{"formula": "InGa", "sg": "C2/m", "xc": "revPBE", "density of states within about 0.2 eV of the Fermi level [states/eV per atom]": 0.414, "mean Fermi velocity [10⁵ m/s]": 13.21, "energy relative to the CsCl type structure [meV/atom]": 9.80}
{"formula": "PtCoNi6", "sg": "P4/mmm, no. 123", "xc": "GGA-PBE", "density [g/cm³]": 10.87, "mean distance to the nearest neighbour [Å]": 2.493, "lattice constant a [Å]": 3.600, "lattice constant c [Å]": 7.145, "mean distance from the Pt site to its 12 nearest neighbours [Å]": 2.580}
{"formula": "Mo3Nb2VS12", "case": "sheet, in-plane εxx = εyy = +1.5%", "xc": "GGA-PBE", "density of states within about 0.2 eV of the Fermi level [states/eV per atom]": 0.452, "energy relative to the unstrained cell [meV/atom]": 6.045, "mean in-plane stress, positive in tension [N/m]": 2.092}
{"formula": "BeAu4S6", "sg": "R-3m, no. 166", "xc": "GGA-PBE", "volume [Å³/atom]": 23.5}
{"formula": "InGaP2", "sg": "P3m1, no. 156", "xc": "optB88-vdW", "mean electron effective mass [m_e]": 0.07, "expt.": "InGaP2 (alloy, F-43m): electron mass = 0.092 m_e (film, optically detected cyclotron resonance)"}
{"formula": "TiNbAlC", "sg": "P-6m2, no. 187", "case": "P-6m2 site ordering, fraction of unlike pairs = 33%", "xc": "SCAN", "remark": "doubtful: it includes the strain energy of another functional's geometry", "energy relative to the P-3m1 order [meV/atom]": -23.78}
{"formula": "Zn5S4Se", "sg": "I-4m2, no. 119", "xc": "PET-OMAD-S (machine-learned potential)", "volume [Å³/atom]": 19.8}
{"formula": "WMo3Se8", "sg": "Pmm2, no. 25", "case": "uniaxially strained by +0.75% along [100]", "xc": "GFN1-xTB (tight binding)", "remark": "doubtful: it relaxed to a cell whose proportions differ from the given one's by over 8%", "energy relative to the unstrained cell [meV/atom]": 0.438, "uniaxial stress, positive in tension [GPa]": 0.951}
{"formula": "TaNb2AsO10", "sg": "P-4, no. 81", "xc": "GGA-PBEsol", "formation energy [eV/atom]": -2.35}
{"formula": "In4Al3P3As4", "sg": "R3m, no. 160", "xc": "GGA-PBE", "remark": "doubtful: the gap is so narrow that the bands may be inverted", "hole mass (harmonic mean over directions) [m_e]": 0.108}
{"formula": "tetragonal Ru2Sn3", "xc": "GGA-PBE", "volume [Å³/atom]": 19.9, "expt.": "volume = 18.88 Å³/atom (diffraction)"}
{"formula": "ZrSSe", "sg": "P63mc", "xc": "GGA-PBEsol", "remark": "doubtful", "density of states within about 0.2 eV of the Fermi level [states/eV per atom]": 0.191}